Q: What does rVV10 give for a (101) slab of stishovite (silica) (P4_2/mnm) (film 11.3 angstroms in thickness)?
A: The E_vac − E_VBM is 7.16 eV.
In the lab, SiO2 (amorphous) shows an ionisation energy of 9.4 eV.

Task: estimate the PBE result for Zn15PS14 (Cm).
Answer: a 6.657 Å, lattice parameter b 11.53 Å and c 15.94 Å

Task: estimate the PET-OMat-S (machine-learned potential) result for Fe_{Ti} in cubic titanium hydride (substituted fraction x = 1/8).
Answer: substitution energy E_sub 1.75 eV

Task: estimate the PBE+D3(BJ) result for a sheet of Ta2ZnS4 (P-3m1) (2 layers) (remark: doubtful).
Answer: DOS within ~0.2 eV of E_F 0.106 states/eV per atom

Task: estimate the PBE+D3 result for Mg4Si3GeN8 (P1).
Answer: hole effective mass (harmonic mean over directions) 1.513 m0

Q: What does HSE06 give for aluminum chloride (AlCl3) (C2/m)?
A: The calculated E_g^dir is 6.624 eV.

Q: What does r2SCAN give for rock salt scandium phosphide?
A: The DOS within ~0.2 eV of E_F is 0.105 states/eV per atom.

Task: estimate the LDA result for a (11-20) film of HgCdS2 (roughly 8 Å in thickness, a {110} face of the cubic parent, outermost sulfur substituted with tellurium).
Answer: E_vac − E_VBM 5.04 eV

Task: estimate the rev-vdW-DF2 result for SnSSe (C2/m) (remark: doubtful).
Answer: hole effective mass (harmonic mean over directions) 0.780 m0

Q: What does PBEsol give for SnSi3C2Ge2 (Pmm2) ((001) biaxial strain ε_∥ = +3%, ordered-cell indexing)?
A: The a is 3.222 Å, the lattice parameter b is 8.071 Å and the c is 5.289 Å.

Task: estimate the SCAN result for H_{i}⁰ in AlScY2O6 (P-6m2) (relative to the pure elements, supercell of 30 atoms) (remark: doubtful: it includes the strain energy of another functional's geometry).
Answer: formation enthalpy 2.32 eV

Task: estimate the r2SCAN result for Va_{N}⁰ (next to 1 Si) in Zr3Si3N8 (R3) (relative to the pure elements, supercell of 28 atoms).
Answer: formation enthalpy 3.47 eV

Q: What does PBE give for the (11-20) surface of Be3CdS2Te2 (R3m) (3.9 Å film)?
A: The mean NN distance is 2.200 Å, the slab thickness between the outermost nuclei is 2.591 Å and the shortest interatomic distance d_min is 2.004 Å.

Q: What does PBEsol give for CuNiCo(010) (Imm2) (film 3.6 angstroms in thickness)?
A: The DOS within ~0.2 eV of E_F is 1.341 states/eV per atom, the electron spin polarization in an energy window around E_F is -76.86 % and the largest single-site spin moment (m_max) is 1.849 μ_B.

Task: estimate the r2SCAN+D3(BJ) result for Mg_{Li} in lithium zinc nitride (LiZnN) (F-43m) (substituted fraction x = 1/16) (remark: doubtful: it includes the strain energy of another functional's geometry).
Answer: substitution energy E_sub 1.56 eV

Q: What does PBE+D3 give for Ga_{Ge} in α-cristobalite germanium dioxide (12.5% Ga-doped)?
A: The net spin magnetisation per cell is 1 μ_B and the largest single-site spin moment (m_max) is 0.186 μ_B.

Task: estimate the HSE06 result for BiSbSeTe2 (C2/m) (remark: doubtful: the gap is so narrow that the bands may be crossed or inverted).
Answer: calculated E_g^dir 0.067 eV

Q: What does LDA give for WZ gallium arsenide(10-10) (film 13.7 angstroms in thickness)?
A: The EA is 4.23 eV.
Measurements on GaAs (F-43m) find an electron affinity of 4.07 eV (p-type).

Q: What does EAM (force field) give for face-centered cubic cobalt(001) (film 12.3 angstroms in thickness)?
A: The surface energy σ is 2.47 J/m2.
In the lab, Co (Fm-3m) shows a mean surface energy of 2.282 J/m² (high temperature, near melting point).

Task: estimate the PBE result for a sheet of MoSeTe.
Answer: calculated bandgap energy 1.27 eV

Q: What does r2SCAN give for Ca substituting for In in a sheet of BiInSe3 (under -0.8% of biaxial strain in its plane, 1 in 7) (remark: doubtful)?
A: The net spin magnetisation per cell is 1 μ_B.

Q: What does r2SCAN give for Ti2CaSrO6(100) (I-42m) (film 5.5 angstroms in thickness)?
A: The EA is 2.30 eV.

Task: estimate the PBE result for La substituting for Mg in MgZnO2 (Cm) (under -2% of biaxial strain in the (10-10) plane ({211} on the underlying cubic axes), 25% La).
Answer: a 6.270 Å, lattice parameter b 3.205 Å, c 5.732 Å, avg. dopant–NN distance (4 neighbors) 2.272 Å and lattice volume change on a per-atom basis 8.428 %

Q: What does r2SCAN give for B1 scandium nitride(001) (film 4.5 angstroms in thickness)?
A: The EA is 2.58 eV.

Task: estimate the r2SCAN0 result for Va_{B}⁰ (next to 4 P) in B3P2As (I-4m2) (calculated in a cell of 30 atoms) (remark: doubtful).
Answer: net spin magnetisation per cell 0.250 μ_B and largest single-site spin moment (m_max) 0.028 μ_B

Task: estimate the PBE result for Va_{O}⁰ (next to 2 Ge and 1 W) in WGe2SiO8 (Immm) (calculated in a cell of 24 atoms).
Answer: DOS within ~0.4 eV of E_F 0.246 states/eV per atom

Q: What does SevenNet-l3i5 (machine-learned potential) give for ZnYAsO(100) (P4/nmm) (film 5.9 angstroms in thickness)?
A: The surface energy σ is 0.91 J/m2.

Task: estimate the PBEsol result for δ-dinickel silicide(100) (film 7.4 angstroms in thickness).
Answer: DOS within ~0.2 eV of E_F 0.639 states/eV per atom

Task: estimate the PBEsol result for In_{Sn} (site 1 of 4) in Sn4Ge9Si3 (P3m1) (25% In-doped) (remark: doubtful).
Answer: net spin magnetisation per cell 0.273 μ_B and largest single-site spin moment (m_max) 0.042 μ_B

Q: What does rev-vdW-DF2 give for hexagonal-diamond Ge (P63/mmc)?
A: The average volume per atom is 24.2 Å³ per atom.
Experiment gives Ge (Fd-3m) a volume of 22.63 Å³/atom (298 K, diffraction).

Q: What does PBE give for ilmenite cadmium metastannate(0001) (R-3) (film 15.0 angstroms in thickness)?
A: The EA is 4.84 eV.

Task: estimate the PBEsol result for a (101) slab of cobalt distannide (CoSn2) (I4/mcm) (film 6.1 angstroms in thickness).
Answer: mean NN distance 2.572 Å, slab thickness between the outermost nuclei 4.707 Å and shortest interatomic distance d_min 2.526 Å